Simulation summary

crystal  space group  case  functional  remark  result  experimental value
WC-type RuB  -  -  WC  -  density of states N(E) averaged over approximately E_F ± 0.2 eV 0.280 states/eV per atom; avg. Fermi velocity v_F 6.546 10⁵ m/s  -
LaCuSb  P63/mmc  -  DFT-r2SCAN  -  density of states N(E) averaged over approximately E_F ± 0.2 eV 0.771 states/eV per atom; isotropically averaged Drude plasma energy 3.141 eV; intraband plasma frequency ω_p (E ∥ ab) 3.414 eV; intraband plasma frequency ω_p (E ∥ c) 2.506 eV; orientationally averaged ρλ figure of merit 17.55 10⁻¹⁶ Ω m²; resistivity–mean free path product in the basal plane 15.89 10⁻¹⁶ Ω m²  -
Al3RhGa2  Immm  -  r²SCAN+rVV10  -  density of states N(E) averaged over approximately E_F ± 0.2 eV 0.223 states/eV per atom  -
AuYTe2  R3m  -  vdW-DF2  -  density of states N(E) averaged over approximately E_F ± 0.2 eV 0.127 states/eV per atom  -
SnSi7  R3  lattice fixed to that of GeSi7  DFT-PBEsol  -  density of states N(E) averaged over approximately E_F ± 0.2 eV 0.155 states/eV per atom  -
Nb2CN  Pmma  -  rev-vdW-DF2  -  density of states N(E) averaged over approximately E_F ± 0.2 eV 0.487 states/eV per atom  -
Li3Zn  I4/mmm  lattice fixed to that of Pd3Zn  rSCAN  -  density of states N(E) averaged over approximately E_F ± 0.2 eV 0.343 states/eV per atom; avg. Fermi velocity v_F 9.124 10⁵ m/s  -
Ba2Li3Al  Cm  lattice fixed to that of Ba2Zn3Al  PBEsol+D3(BJ)  doubtful: the average over energy may be far from the value at the Fermi level itself, and can even change the other way  density of states N(E) averaged over approximately E_F ± 0.2 eV 0.657 states/eV per atom  -
PbSi3CGe3  Amm2  on the lattice of SnSi3CGe3  DFT (LDA)  -  density of states N(E) averaged over approximately E_F ± 0.2 eV 0.270 states/eV per atom  -
V4NiPd  Cmmm  +1.5% biaxial strain in the (001) plane  DFT-r2SCAN  -  density of states N(E) averaged over approximately E_F ± 0.2 eV 1.022 states/eV per atom; strain energy E_s 2.778 meV/atom; mean biaxial stress (tension positive) 2.316 GPa  -
Pd2AgAu  P2/m  -  DFT (LDA)  -  density of states N(E) averaged over approximately E_F ± 0.2 eV 0.576 states/eV per atom; avg. Fermi velocity v_F 4.874 10⁵ m/s; Voigt–Reuss–Hill shear modulus 57.90 GPa; Hill-averaged Young's modulus 158.1 GPa; ν (Hill average) 0.366; longitudinal wave velocity of the polycrystalline aggregate 4.388 km s⁻¹  -
Ba2SrIn  P4/mmm  -  DFT-PBEsol  -  density of states N(E) averaged over approximately E_F ± 0.2 eV 0.991 states/eV per atom; avg. Fermi velocity v_F 2.717 10⁵ m/s; Voigt–Reuss–Hill shear modulus 9.52 GPa; Hill-averaged Young's modulus 23.43 GPa; stiffness matrix element C11 28.06 GPa; stiffness matrix element C12 7.95 GPa  -
HfZrCGe  P-6m2  -  rev-vdW-DF2  -  density of states N(E) averaged over approximately E_F ± 0.2 eV 0.358 states/eV per atom  -
TiIr2Ga  Fm-3m  on the lattice of MnIr2Ga  DFT-PBEsol  -  density of states N(E) averaged over approximately E_F ± 0.2 eV 1.290 states/eV per atom; avg. Fermi velocity v_F 1.914 10⁵ m/s  -
Fe3GaAl2  P4/mmm  -1.2% (001) biaxial strain  DFT-HSE06  -  density of states N(E) averaged over approximately E_F ± 0.2 eV 0.295 states/eV per atom; near-E_F spin polarization -45.39 %; max. atomic spin moment m_s 2.745 μB; strain energy E_s 53.62 meV/atom; mean biaxial stress (tension positive) -12.83 GPa  -
fcc Ir  Fm-3m  +1.6% uniaxial strain along [110]  vdW-DF-cx  -  density of states N(E) averaged over approximately E_F ± 0.2 eV 0.944 states/eV per atom; avg. Fermi velocity v_F 7.670 10⁵ m/s; isotropically averaged Drude plasma energy 10.51 eV; orientationally averaged ρλ figure of merit 3.710 10⁻¹⁶ Ω m²; strain energy E_s 6.438 meV/atom; uniaxial tensile stress (negative in compression) 9.031 GPa  Ir (Fm-3m): product of resistivity and mean free path = 3.8 10⁻¹⁶ Ω m² (film, 295 K, by Fuchs' model, Fuchs-Sondheimer fit of resistivity against thickness)
Ba2CdCu  R3m  on the lattice of Ba2AgCu  DFT (LDA)  -  density of states N(E) averaged over approximately E_F ± 0.2 eV 0.850 states/eV per atom; avg. Fermi velocity v_F 3.947 10⁵ m/s  -
CoAuIn3  P3m1  at 6 GPa  DFT-HSE06  -  density of states N(E) averaged over approximately E_F ± 0.2 eV 0.247 states/eV per atom  -
Ru2RhNiAl4  Pmm2  uniaxial strain ∥ [100]: -3%  optB86b-vdW  doubtful: the average over energy may be far from the value at the Fermi level itself, and can even change the other way  density of states N(E) averaged over approximately E_F ± 0.2 eV 0.272 states/eV per atom  -
Hf2W  C2/m  -  DFT-HSE06  -  density of states N(E) averaged over approximately E_F ± 0.2 eV 0.937 states/eV per atom  -
Sc2AsTe  P63/mmc  -1% (0001) biaxial strain  r²SCAN+D3(BJ)-ATM  -  density of states N(E) averaged over approximately E_F ± 0.2 eV 0.508 states/eV per atom; strain energy E_s 2.012 meV/atom; mean biaxial stress (tension positive) -1.484 GPa  -
VB3  R-3m  -  optB88-vdW  -  density of states N(E) averaged over approximately E_F ± 0.2 eV 0.400 states/eV per atom  -
Na2CuSnCl6  R3  -  vdW-DF2  -  density of states N(E) averaged over approximately E_F ± 0.2 eV 0.309 states/eV per atom  -
TiTaAlC  P63mc  -  DFT-r2SCAN  -  density of states N(E) averaged over approximately E_F ± 0.2 eV 0.334 states/eV per atom  -
TiNb2C2  Immm  -  r²SCAN+SOC  -  density of states N(E) averaged over approximately E_F ± 0.2 eV 0.443 states/eV per atom  -
Ta2MoSi6  C222  -  DFT-r2SCAN  -  density of states N(E) averaged over approximately E_F ± 0.2 eV 0.279 states/eV per atom  -
Ni2TaAl3  Cmmm  -  HISS  -  density of states N(E) averaged over approximately E_F ± 0.2 eV 0.349 states/eV per atom  -
YSn2N3  I4/mmm  -  DFT-PBEsol  -  density of states N(E) averaged over approximately E_F ± 0.2 eV 0.292 states/eV per atom  -
LaTiGaGe2  I-4m2  -  SCAN  doubtful: the average over energy may be far from the value at the Fermi level itself, and can even change the other way  density of states N(E) averaged over approximately E_F ± 0.2 eV 0.692 states/eV per atom  -
B27 TiSi  -  +0.8% (100) biaxial strain  WC  -  density of states N(E) averaged over approximately E_F ± 0.2 eV 0.312 states/eV per atom  -
B2 CoAl  Pm-3m  [110]–[001] shear strain: +2.4%  vdW-DF-cx  -  density of states N(E) averaged over approximately E_F ± 0.2 eV 0.494 states/eV per atom; avg. Fermi velocity v_F 3.053 10⁵ m/s; strain energy E_s 3.066 meV/atom; stress in shear 3.610 GPa  -
Ir3Ga2B  Pmm2  -  DFT (LDA)  -  density of states N(E) averaged over approximately E_F ± 0.2 eV 0.294 states/eV per atom  -